Calculated properties

PET-OMat-S (machine-learned potential) gives InAl4P3As2 (R3m) ((0001) biaxial strain, ε = +0.8%) a V/N of 23 Å^3/atom. r2SCAN gives BaMn3V4O12 (P1) a max. atomic spin moment m_s of 4.400 μ_B. In experiments on MgZnO2 (alloy, P63mc), the band gap is 4.5 eV (film). HSE06@PBE predicts that MgZnO2 (P4mm) (-1.5% uniaxial deformation along [001]) has a calculated VBM–CBM gap of 3.9 eV. PBE predicts that Zr5C2N3 (R-3m) ((0001) biaxial strain, ε = -2.4%) has an electronic density of states near the Fermi level (within about 0.2 eV) of 0.253 states/eV per atom. PBE+D3(BJ) gives Mo2S3Se (P-3m1) ((0001) biaxial strain, ε = +2%) a lattice parameter a of 3.243 Å, a unit-cell edge length c of 24.32 Å, a ρ of 5.505 g/cm3, a mean nearest-neighbour distance of 2.436 Å, a shortest Mo–X distance (X in the first shell) of 2.412 Å and a longest Mo bond length in the first coordination shell of 2.529 Å. revPBE gives CsSnI2Br (P4/mmm) ((001) biaxial strain, ε = +0.8%) a lowest zone-center optical phonon frequency (negative if imaginary) of -57.48 cm⁻¹. MACE-MPA-0 (machine-learned potential) gives HfTiC (R3m) ((0001) biaxial strain, ε = +0.5%) an E(ε) − E(0) of 0.777 meV per atom and a half-trace of the in-plane stress tensor (compression negative) of 1.680 GPa. Measurements on unstrained WO3 (γ, monoclinic I) find a band gap of 2.6 eV (298 K). PBE0@PBE predicts that WO3 (Pm-3m) (+1.6% [001] uniaxial strain, lateral dimensions fixed) has a calculated VBM–CBM gap of 2.8 eV.